First-principles data

LDA predicts that Te substituting for Se (site 2 of 3) in Ti2SSe3 (space group P3m1) (1 in 12) has a substitution energy of 0.68 eV.
PBE gives neutral V_{Si} (next to 2 Ge and 2 Si) in monoclinic SiGe (space group #8) (36-atom supercell, Si-rich conditions) (remark: doubtful) a formation energy of 2.68 eV.
PBEsol predicts that Sb_{Pb} in rocksalt PbTe (doped with 25% antimony) (remark: doubtful) has a net spin moment of the cell of 0.152 μB and a largest spin moment on one atom of 0.064 μB.
MACE-MPA-0+D3(BJ) (machine-learned potential) gives rhombohedral InGa3O6 (space group #146) a volume of 10.5 Å³/atom.
r2SCAN predicts that the (11-20) surface of GeSb2Se4 (space group R-3m) (3.8 Å film) (remark: doubtful: it includes the strain energy of another functional's geometry) has a surface energy of -0.19 J/m2.
PBEsol predicts that tetragonal TiTaNb2C4 (space group #99) has a calculated band gap of 0.00 eV.
PET-MAD-S 1.6+D3(BJ) (machine-learned potential) gives monoclinic HfPtSe4 (space group #12) a lowest optical phonon at the zone centre (negative if imaginary) of 31.86 cm⁻¹.
PBEsol gives the orthorhombic MgCuSe2(1 0 0) surface (space group #31) (8.0-Å-thick slab) a surface energy of 0.37 J/m2.
PBE+D3(BJ) predicts that HgMgSe2 (space group P3m1) has a hole mass (harmonic mean over directions) of 0.131 m_e.
PBEsol gives the (100) surface of HfTiSi2 (space group Pmn21) (7.4 Å film) a mean distance to the nearest neighbour of 2.479 Å, a distance between the film's outermost nuclei of 5.708 Å and a shortest distance between two atoms of 2.374 Å.
PBE gives tetragonal Bi2O2Se (space group #139) (remark: doubtful: it includes the strain energy of another functional's geometry) a formation energy of -0.90 eV/atom. As measured, it has a formation enthalpy of -437.7 kJ/mol (298 K, temperature dependence of measured decomposition pressure).
PBEsol predicts that orthorhombic Zn2SeS (space group #31) has a lattice constant a of 3.879 Å, a lattice constant b of 6.728 Å, a lattice constant c of 6.368 Å, a density of 4.831 g/cm³, a mean distance to the nearest neighbour of 2.349 Å and a mean distance from Zn to its 4 nearest neighbours of 2.382 Å.
HSE06@PBE predicts that a neutral Se vacancy in RbLuSe2 (space group R-3m) (28-atom cell) has a calculated widest gap near the Fermi level of 1.909 eV and a calculated gap between filled and empty levels of 0.928 eV.
PET-OMat-S (machine-learned potential) gives monoclinic Pt6Si3Ge (space group #12) a shear modulus (Hill average) of 65.10 GPa, a Young's modulus (Hill average) of 175.3 GPa, a highest zone-centre vibration of the computed cell of 369.8 cm⁻¹, an energy of mixing from Pt3Ge2 and Pt3Si2 in the Cmcm structure of -4.012 meV/atom, a Poisson's ratio (Hill average) of 0.346 and a longitudinal speed of sound in a polycrystal of 4.424 km/s.
SevenNet-0 (machine-learned potential) gives trigonal Ti3CN2 (space group #164) a bulk modulus of 293 GPa.
rigid-ion Morse (force field) gives rhombohedral BaTiO3 (remark: doubtful) a volume of 12.8 Å³/atom. When it is measured, the volume is 12.83 Å³/atom (diffraction).